SrPbTi6O14 in Pm
functional: r²SCAN
optical absorption threshold at 10 per micron: 3.567 eV
reflectivity at 589 nm: 18.50 %
refractive index at 589 nm: 2.509
imaginary part of the refractive index at 589 nm: 0.000
refractive index at 193 nm: 2.204
imaginary part of the refractive index at 193 nm: 1.113

LaRuGe3 in I4mm
functional: BLYP
remark: doubtful: it includes the strain energy of another functional's geometry
formation energy from the elements: -0.48 eV/atom

Ba3RuN3 in P63/m
functional: r2SCAN+SOC
electronic density of states near the Fermi level (within about 0.4 eV): 0.722 states/eV per atom

FeWO4Cl in P4/nmm, two-dimensional (2D) nanosheet, 2 layers
functional: HSE
remark: not the ground state
magnetic moment: 0.71 μB/atom

Cu3SbSe4 in P-43m, I_Se defect, 1 in 16
functional: r²SCAN
energy of substitution: 0.31 eV

Pd2MnTe4 in I4_1/amd, Sb_Te defect, 1 in 16
functional: optB86b-vdW
electronic density of states near the Fermi level (within about 0.4 eV): 0.645 states/eV per atom
spin polarisation near the Fermi level: -13.54 %
total spin moment per cell: 9.881 μ_B
largest atomic spin magnetic moment: 2.941 μ_B

alpha-molybdenum diboride in P6/mmm, Zn_Mo defect, 1 in 8
functional: r²SCAN
unit cell dimension a: 3.019 Å
c-axis lattice parameter: 3.323 Å
mean distance between the dopant and its 12 nearest neighbours: 2.404 Å
relative change in mean atomic volume: 0.126 %

Nb8Ge in Fmmm, neutral Nb vacancy (next to 1 Ge and 13 Nb), 36-atom cell, Ge-rich
functional: SevenNet-0 (machine-learned potential)
defect formation enthalpy ΔH_f: 2.18 eV

Ta5VMo4 in P4/mmm
functional: r²SCAN
volume per atom: 16.5 Å3/atom

Sn6Se5 in C2/m
functional: HSE
remark: doubtful: it includes the strain energy of another functional's geometry
formation energy from the elements: -0.25 eV/atom

Zr2CrZn in P4/mmm
functional: HSE
electronic density of states near the Fermi level (within about 0.4 eV): 0.771 states/eV per atom

BaHfP2O8 in C2/m
functional: HSE
volume per atom: 15.0 Å3/atom

Nb3Ru4Cu in I4/mmm, neutral Nb vacancy (8-fold site), 32-atom cell
functional: HSE
electronic density of states near the Fermi level (within about 0.4 eV): 0.315 states/eV per atom

Sc2ZrN3 in P-3m1
functional: MS1
electronic density of states near the Fermi level (within about 0.2 eV): 0.161 states/eV per atom

Ag3SF2 in Immm
functional: PET-MAD-S 1.6 (machine-learned potential)
formation energy from the elements: -0.91 eV/atom

BaIrIn2 in R3m, (11-20)-oriented surface, 9.3 Å film
functional: HSEsol
work function Φ: 3.31 eV

tetragonal yttrium niobate
functional: SevenNet-l3i5 (machine-learned potential)
volume per atom: 12.9 Å3/atom
measured: YNbO4 (C2/c): volume 12.36 Å³/atom (diffraction)

ScPd2Pb in Fm-3m, (110)-oriented surface, 7.0 Å film
functional: DFT-LDA
electronic density of states near the Fermi level (within about 0.2 eV): 0.522 states/eV per atom

lapieite (CuNiSbS3), (010)-oriented surface, 7.4 Å film
functional: r²SCAN
CBM depth below vacuum: 5.21 eV

TaMn4Zn in F-43m, neutral Zn_Ta defect, 24-atom cell
functional: r²SCAN
remark: doubtful
electronic density of states near the Fermi level (within about 0.4 eV): 0.984 states/eV per atom
total spin moment per cell: 16.81 μ_B
largest atomic spin magnetic moment: 1.347 μ_B

MgZnSeTe in R3m, neutral Se-on-Te antisite, 28-atom cell
functional: r2SCAN+rVV10
calculated largest gap near E_F: 1.126 eV
calculated HOMO-LUMO energy gap ΔE_HL: 1.126 eV

Y4AsTe3 in I4/mmm, (100) surface, 15.0 Å film
functional: PET-OMat-S (machine-learned potential)
surface energy σ: 0.32 J/m2

TiMo in Pmmn, (010) surface, 6.7 Å film
functional: HSE
work function Φ: 4.63 eV

L10 FeNi in P4/mmm, (110) surface, 8.7 Å film
functional: GGA-PBEsol
magnetic moment: 1.68 μB/atom

BaSr2Zn4 in Immm
functional: r²SCAN
formation energy from the elements: -0.19 eV/atom

In6N5As in P31m, neutral As_In defect (site 3 of 3), 36-atom cell
functional: r²SCAN
average outward displacement of the defect's nearest neighbors: 0.014 Å
largest host-atom relaxation distance: 0.220 Å

Ni6Ag2CoCu3Sn4 in Cm
functional: HSE
magnetic moment: 0.13 μB/atom

Ti2Ge in P6_3/mmc, (10-10)-oriented surface, 11.6 Å film
functional: DFT-LDA
remark: doubtful: it includes the strain energy of another functional's geometry
surface energy σ: 2.45 J/m2

Ni2AuInSb in P3m1, neutral V_Sb defect, 45-atom cell
functional: DFT-LDA
electronic density of states near the Fermi level (within about 0.4 eV): 0.515 states/eV per atom

Ag10Zn2AsP in I4/mmm
functional: HSE
volume per atom: 18.3 Å3/atom

TiIr2 in Cmmm, (100)-oriented surface, 3.8 Å film
functional: GGA-PBEsol
work function Φ: 4.73 eV

Hf3MnIr2 in P4/mmm, (110)-oriented surface, 6.9 Å film
functional: r²SCAN
surface energy σ: 1.78 J/m2